First-principles data

sodium antimony disulfide (space group No. 43) by hybrid DFT (HSE06) -> theoretical band gap 1.66 eV; vs expt.: NaSbS2 (monoclinic, C2/c): band gap = 1.73 eV (powder, 300 K, UV-Vis diffuse reflectance)
KLa2V3O9 (space group No. 12), double counting: fixed, kelvin: 600 by PBEsol+DMFT at 600 K with a fixed double counting, paramagnetic -> paramagnet's gap by DMFT 0.0 eV, mass enhancement by DMFT 2.1, electronic heat capacity coefficient γ by DMFT, per formula unit 35.2 mJ/(mol K²), paramagnet's largest lasting local moment along one axis by DMFT 0.9 μB, largest instantaneous local moment along one axis by DMFT 1.72 μB
Ho4Sc2O9 (space group C2/m) by DFT (r2SCAN) -> formation energy -3.88 eV/atom
Ba2RhIrN2 (space group No. 123) by DFT (r2SCAN) -> volume 21.5 Å³/atom
Ru2BeSi (space group No. 225) by DFT-PBE -> net magnetic moment 0.00 μB/atom
SrHgSi (space group No. 12) by DFT (r2SCAN) -> formation energy -0.50 eV/atom
Li5Mg3MoO8F (space group P31m) by hybrid DFT (HSE06) -> theoretical least direct gap 4.00 eV
Y2NiWO7 (space group No. 74) by DFT (r2SCAN) -> density 6.67 g/cm³, energy above competing phases 131 meV/atom, cohesive energy 6.50 eV/atom
VMnSb4 (space group I422) by DFT (r2SCAN) -> density 7.73 g/cm³, energy above competing phases 143 meV/atom, cohesive energy 3.04 eV/atom, states at Fermi level 0.63 per eV per atom
Rb2Co2O5 (space group No. 66) by DFT (r2SCAN) -> theoretical least direct gap 1.38 eV
BaPdH3 (space group No. 221) by DFT (r2SCAN) -> Bader charge of H -0.39 e
Ti2Cu2In (space group No. 127) by DFT (r2SCAN) -> shear modulus 71 GPa, Young's modulus 180 GPa
Sm2MnFeO6 (space group No. 14) by DFT (r2SCAN) -> density 7.25 g/cm³, energy above competing phases 14 meV/atom
Mg3NiO4 (space group No. 13) by r2SCAN+U -> theoretical band gap 4.16 eV
2H-tungsten diselenide (space group No. 194) by hybrid DFT (HSE06) -> theoretical least direct gap 1.97 eV; vs expt.: smallest direct gap = 1.62 eV (300 K, piezoreflectance)
P4S13 (space group No. 1) by r2SCAN+D4 -> density 1.77 g/cm³, energy above competing phases 103 meV/atom
Fr2Sr2BiAs (space group No. 99) by r2SCAN+rVV10 -> density 5.50 g/cm³, energy above competing phases 16 meV/atom
cesium tetrabromocuprate (space group No. 62) by DFT (r2SCAN) -> density 4.05 g/cm³, energy above competing phases -10 meV/atom, cohesive energy 2.89 eV/atom
K2NiPtF6 (space group No. 83) by r2SCAN+U -> largest atomic moment 1.70 μB, magnetisation 0.00 T
MgBeSiO4 (space group No. 82) by DFT (r2SCAN) -> density 2.92 g/cm³
Fe3CoAs2 (space group No. 99) by DFT (r2SCAN) -> net magnetic moment 0.00 μB/atom
Ag3TaS4 (space group No. 218) by DFT (r2SCAN) -> net magnetic moment 0.00 μB/atom
lanthanum fluoride (space group No. 194) by rev-vdW-DF2 -> volume 13.8 Å³/atom; vs expt.: volume = 13.70 Å³/atom (diffraction)
KNiPO4·3H2O (space group No. 143) by r2SCAN+U+rVV10 -> density 2.98 g/cm³, energy above competing phases 35 meV/atom
CsIr2SbAs (space group P4/nmm) by DFT (r2SCAN) -> volume 26.1 Å³/atom
Na6Ge2O7 (space group P-421m) by hybrid DFT (HSE06) -> theoretical band gap 4.65 eV
Cs4BeP2 (space group No. 166) by hybrid DFT (HSE06) -> theoretical band gap 1.81 eV
LaMn4Sn2 (space group Cmmm) by DFT (r2SCAN) -> volume 21.4 Å³/atom
Cs2MgSiSe4 (space group No. 121) by r2SCAN+rVV10 -> density 4.26 g/cm³, energy above competing phases 48 meV/atom, cohesive energy 3.59 eV/atom
SrFe2Si2 (space group No. 139), no spin by DFT (r2SCAN) -> bulk modulus 75 GPa
KTaTe3 (space group P63/mmc) by DFT (r2SCAN) -> formation energy -0.66 eV/atom
Li2VF6 (space group No. 162) by r2SCAN+rVV10 -> density 3.40 g/cm³, energy above competing phases 7 meV/atom, cohesive energy 4.73 eV/atom